Compound, Symmetry, Functional, Remark, Result, observed
CeOF2, P6_3/mmc, DFT-r2SCAN, -, calculated minimum direct band gap 2.05 eV, -
RbBaCuC4, R3m, DFT-HSE06, -, ΔE_f 0.3 eV/atom, -
Mn3Cu4P3, Cmcm, r2SCAN+rVV10, -, magnetic moment 0.0 μB/atom, -
Zr3N4, R-3, DFT-PBE, -, V/N 18 A^3/atom, Zr3N4 (I-43d): volume = 10.94 Å³/atom (diffraction)
Cs2KAlAs2, Pccm, DFT-HSE06, -, calculated minimum direct band gap 1.53 eV, -
TlGe2Te3, C2/m, HSEsol, -, calculated E_g 0.6 eV, -
BaPt(CN)4, C2/m, r2SCAN+rVV10, -, magnetic moment 0.0 μB/atom, -
MnCr5O16, P2/m, r2SCAN+U, -, V/N 13 A^3/atom, -
TaRuPt, I4mm, DFT-r2SCAN, -, largest atomic magnetic moment 0.55 μ_B; J_s 0.19 T; Fermi-level spin polarization magnitude 25 %; ferromagnetic stabilization energy relative to the lowest competing magnetic order 12.2 meV per magnetic atom, -
HfNbGaC, R-3m, DFT-r2SCAN, -, G-modulus 84.1 GPa; elastic modulus (E) 216 GPa, -
MgMn3Ni3Ir, R-3m, DFT-r2SCAN, -, largest atomic magnetic moment 3.73 μ_B; J_s 1.56 T; Fermi-level spin polarization magnitude 83 %; ferromagnetic stabilization energy relative to the lowest competing magnetic order 79 meV per magnetic atom, -
IrAgIn4, I4/mcm, DFT-r2SCAN, -, calculated E_g 0.0 eV, -
η-carbide W3Ni3C, -, r2SCAN+rVV10, -, magnetic moment 0.0 μB/atom, -
La4Ag6O4Se5, I4/mmm, DFT-r2SCAN, -, magnetic moment 0.0 μB/atom, -
SrBiCo2O6, C2, DFT-r2SCAN, -, magnetic moment 0.0 μB/atom, -
Ba6Hf5S16, I4/mmm, r2SCAN+rVV10, -, ΔE_f -2.2 eV/atom, -
MgOsSi2, Cmcm, DFT-r2SCAN, -, calculated E_g 0.0 eV, -
orthorhombic GeS, Pnma, rev-vdW-DF2, -, magnetic moment 0.0 μB/atom, -
double perovskite La2NiTiO6, -, DFT-PBE, -, ρ 6.45 g/cm3; energy above the lowest-energy combination of other phases 53 meV per atom; E_coh per atom 6.56 eV/atom, -
Hf2CoCuGa2, P3m1, DFT-r2SCAN, -, ΔE_f -0.4 eV/atom, -
CoNiB2, I4_1md, DFT-PBE, -, K_0 278 GPa, -
InSn2Br5, I4/mcm, r2SCAN+rVV10, -, V/N 30 A^3/atom, -
HgAu2Se2, C2/m, HSE06+D3, -, V/N 24 A^3/atom, -
NaYSF2, P4mm, DFT-r2SCAN, -, calculated minimum direct band gap 3.98 eV, -
KRh2Te2, I4/mmm, r2SCAN+rVV10, -, ρ 6.79 g/cm3; E_coh per atom 4.02 eV/atom; N(E_F) 0.63 per eV per atom, -
Mn3VF8, P2, r2SCAN+U, -, ΔE_f -3.0 eV/atom, -
Li2SiS3, P4_2/mnm, DFT-r2SCAN, -, ρ 1.88 g/cm3; energy above the lowest-energy combination of other phases 12 meV per atom; E_coh per atom 3.98 eV/atom, "Li2SiS3 (equilibrium orthorhombic, Cmc21): density = 1.97 g/cm³ (calculated from lattice parameters)"
U5Si2PO, Cmcm, DFT-r2SCAN, -, V/N 20 A^3/atom, -
KAl2F7, I4/mmm, DFT-r2SCAN, -, V/N 11 A^3/atom, -
ErAuO, R-3m, DFT-PBE, 4f moments left out, magnetic moment 0.0 μB/atom, -
K4CrP2Br2, P2/m, r2SCAN+rVV10, -, magnetic moment 0.0 μB/atom, -
ScReC2, Pnma, DFT-r2SCAN, -, magnetic moment 0.0 μB/atom, -